Simulation summary

Q: What does SevenNet-l3i5+D3(BJ) (machine-learned potential) give for trigonal LiCsTeCl6 (P312, No. 149)?
A: The volume is 32.0 Å³/atom.

Q: What does BEEF-vdW give for hexagonal Al3IrTa2 (P63/mmc, No. 194)?
A: The volume is 15.5 Å³/atom.

Task: estimate the PBEsol result for tetragonal InLa2Ge2 (P4/mbm, No. 127).
Answer: volume 25.4 Å³/atom

Q: What does PBEsol give for trigonal Cr3Nb2Ta2 (P3m1, No. 156)?
A: The volume is 15.1 Å³/atom.

Task: estimate the AM05 result for Mo3W3Si2 (R32).
Answer: volume 14.5 Å³/atom

Task: estimate the SevenNet-l3i5 (machine-learned potential) result for orthorhombic PdCoTi2 (Cmmm, No. 65).
Answer: volume 14.6 Å³/atom

Task: estimate the MACE-MPA-0 (machine-learned potential) result for cubic Cu3BeS4 (P-43m, No. 215).
Answer: volume 17.2 Å³/atom

Q: What does PBEsol give for orthorhombic ordered Si2.5Ge0.5C2 (Imm2, No. 44)?
A: The volume is 11.8 Å³/atom.

Task: estimate the HSE06 result for Ti2CuAl3 (P63/mmc) (remark: doubtful).
Answer: volume 15.2 Å³/atom

Q: What does EAM (force field) give for Ni2CuAl4 (R3m) (remark: doubtful: it relaxed to a cell whose proportions differ from the given one's by over 8%)?
A: The volume is 14.4 Å³/atom.

Q: What does MACE-MPA-0 (machine-learned potential) give for hexagonal GaCoZr (P-62m, No. 189)?
A: The volume is 15.6 Å³/atom.

Q: What does r2SCAN give for orthorhombic CuAg9 (Pmmm, No. 47)?
A: The volume is 16.7 Å³/atom.

Q: What does r2SCAN give for orthorhombic ordered Rb0.75K0.25CO (Amm2, No. 38)?
A: The volume is 18.0 Å³/atom.

Task: estimate the r2SCAN result for cubic MoTi (Pm-3m, No. 221).
Answer: volume 15.7 Å³/atom

Q: What does TPSS give for Cs4PdPtTe4 (C2/m)?
A: The volume is 39.4 Å³/atom.

Task: estimate the r2SCAN+rVV10 result for monoclinic aluminum orthoniobate (C2/c, No. 15).
Answer: volume 9.4 Å³/atom

Q: What does HSE06 give for orthorhombic Ni2Cu2AgCa (Imm2, No. 44)?
A: The volume is 14.7 Å³/atom.

Q: What does PET-OMAD-S (machine-learned potential) give for monoclinic ordered Li2SiSe2.5S0.5 (Cm, No. 8)?
A: The volume is 22.0 Å³/atom.

Task: estimate the r2SCAN result for monoclinic PtPd2NiY4As4 (Pm, No. 6).
Answer: volume 19.6 Å³/atom

Q: What does PBEsol give for orthorhombic VZnO3 (Pnma, No. 62)?
A: The volume is 9.4 Å³/atom.

Task: estimate the HSEsol result for monoclinic ordered Ta2.5Nb1.5N3 (C2/m, No. 12).
Answer: volume 11.5 Å³/atom

Task: estimate the OFR2 result for orthorhombic AgYCd2 (Imm2, No. 44).
Answer: volume 21.0 Å³/atom

Task: estimate the LDA result for NbCoNi3Ag (R3m).
Answer: volume 11.9 Å³/atom

Q: What does HSE06 give for monoclinic Sn8Cu2AuPd3 (Pm, No. 6)?
A: The volume is 21.3 Å³/atom.

Q: What does r2SCAN give for tetragonal Al4PdSi (I41/amd, No. 141)?
A: The volume is 17.4 Å³/atom.

Task: estimate the PBEsol result for Sr2Sc2CuAgTe6 (Amm2).
Answer: volume 27.4 Å³/atom

Task: estimate the PBEsol result for D03 trimanganese silicide (remark: doubtful).
Answer: volume 10.8 Å³/atom
When Mn3Si (Fm-3m) is measured, the volume is 11.71 Å³/atom (diffraction).

Task: estimate the MACE-MPA-0 (machine-learned potential) result for YTaO4 (Pmn21).
Answer: volume 13.0 Å³/atom
Measurements on YTaO4 (P2/c) find a volume of 12.21 Å³/atom (diffraction).

Task: estimate the PBEsol result for trigonal SnCdPbS3 (P3m1, No. 156).
Answer: volume 23.0 Å³/atom

Q: What does r2SCAN+rVV10 give for CrSb3Se8 (R-3m)?
A: The volume is 25.4 Å³/atom.

Task: estimate the PBEsol result for rhombohedral perovskite lanthanum cobaltate.
Answer: volume 10.8 Å³/atom
In the lab, LaCoO3 (Pm-3m) shows a volume of 11.15 Å³/atom (diffraction).

Q: What does MACE-MPA-0+D3(BJ) (machine-learned potential) give for rhombohedral ordered Mg1.5Zn1.5Se2O (R32, No. 155)?
A: The volume is 19.1 Å³/atom.